Simulation summary

At the DFT (PBE) level, double perovskite BaLaMn2O6 (magnetic ordering: ferromagnetic) shows a net spin moment of 0.70 Bohr magnetons per atom. When BaLaMn2O6 (A-site ordered perovskite, tetragonal, P4/mmm) is measured, the saturation moment per atom is 0.6 μB (in 5 T field, magnetization).

At the DFT (PBEsol) level, rhombohedral Mn2SeTe (#160) (AFM, alternating (10-10) planes) shows a net spin moment of 0.00 Bohr magnetons per atom.

At the SCAN level, VFe2Si (Fm-3m) (on the lattice of MnFe2Si) shows a net spin moment of 0.22 Bohr magnetons per atom.

At the DFT (r2SCAN) level, monoclinic Ni4ZnO5 (#12) shows a net spin moment of 0.00 Bohr magnetons per atom.

According to vdW-DF-C09, BiRuLa2O6 (R3) (at 7.5 GPa) has a net spin moment of 0.10 Bohr magnetons per atom.

According to DFT (r2SCAN), trigonal CrCuSeTe (#156) has a net spin moment of 0.75 Bohr magnetons per atom.

According to DFT (PBEsol), Heusler MnNi2Sn has a net spin moment of 0.99 Bohr magnetons per atom. As measured, it has a net moment of 1.01 μB/atom.

According to MS2, TaNbCrN3 (Imm2) has a net spin moment of 0.43 Bohr magnetons per atom.

According to PBE+U, orthorhombic Mn2SO4 (#62) has a net spin moment of 0.00 Bohr magnetons per atom.

According to DFT-LDA, alpha-MnTe (P63/mmc) (-4.5% uniaxial strain along [0001]) has a net spin moment of 0.00 Bohr magnetons per atom.

According to DFT (r2SCAN), orthorhombic Ca3Mn2O5 (#71) has a net spin moment of 0.72 Bohr magnetons per atom.

At the rSCAN level, cubic tetrairon nitride (#221) (ε_[001] = +1%, uniaxial) shows a net spin moment of 2.17 Bohr magnetons per atom. In experiments on unstrained Fe4N (Pm-3m), the saturation moment per atom is 1.8 μB (approximate, magnetometer).

At the DFT (PBEsol) level, tetragonal Ti2Ta2Co5Ni (#99) (ε_[001] = -1%, uniaxial) shows a net spin moment of 0.25 Bohr magnetons per atom.

According to DFT (PBE), hexagonal CoPd (#187) has a net spin moment of 1.10 Bohr magnetons per atom. In experiments on CoPd (alloy, Fm-3m), the saturation moment per atom is 1.165 μB (magnetic induction).

According to MS2, cubic MnGa4 (#229) (ε_[110] = -3%, uniaxial) has a net spin moment of 0.00 Bohr magnetons per atom.

At the DFT (PBEsol) level, monoclinic Mn2Ni4ZnGe (#12) (ε_[001] = -1.2%, uniaxial) shows a net spin moment of 1.00 Bohr magnetons per atom.